[DFT-PBEsol] güggenite (MgCu2O3), (100) surface plane, 8.1 Å film: calculated minimum direct band gap = 0.247 eV [experiment: bulk MgCu2O3 (Pmmn): band gap = 1.0 eV]
[DFT-HSE06] metacinnabar (HgS), (110) surface plane, 10.4 Å film: calculated minimum direct band gap = 1.370 eV [experiment: HgS (F-43m): optical gap = 0.54 eV (film, absorption edge from transmission and reflection)]
[DFT-PBE] rhombohedral Li6TeO6 in R-3, (10-11) surface plane, 10.0 Å film: calculated minimum direct band gap = 2.724 eV
[HSE06@PBE] Al3P2As in P3m1, (11-20) surface, 5.9 Å film: calculated minimum direct band gap = 1.121 eV
[HSE06@PBE] rhombohedral MoS2, two-dimensional crystal, 3 layers: calculated minimum direct band gap = 2.287 eV
[DFT-HSE06] ScAlN2 in R3m, (11-20) surface, 8.2 Å film: calculated minimum direct band gap = 2.843 eV
[HSE06@PBE] wurtzite ZnTe, (11-20) surface plane, 8.5 Å film: calculated minimum direct band gap = 2.971 eV [experiment: ZnTe (P63mc): optical gap = 3.13 eV (nanostructure, 1.5 nm, (11-20) face, UV-Vis absorption)]
[DFT-PBE] TiSiO4 in Cmmm, (010) surface, 9.5 Å film: calculated minimum direct band gap = 0.578 eV
[HSE06@PBE] alpha-PtO2 in P-3m1, sheet, 4 layers: calculated minimum direct band gap = 3.503 eV
[HSE06@PBE] 4H-SnS2 in P63mc, sheet, 2 layers: calculated minimum direct band gap = 2.467 eV [experiment: bulk SnS2 (CdI2 type, P-3m1): smallest direct gap = 2.88 eV (single crystal, forbidden direct transitions, optical absorption)]
[DFT (LDA)] orthorhombic In2NCl in Pmn21, two-dimensional crystal, 1 layer: calculated minimum direct band gap = 0.962 eV
[DFT-PBE] GeSi2 in I-4m2, (100) surface, 5.9 Å film, hydrogen-capped: calculated minimum direct band gap = 1.483 eV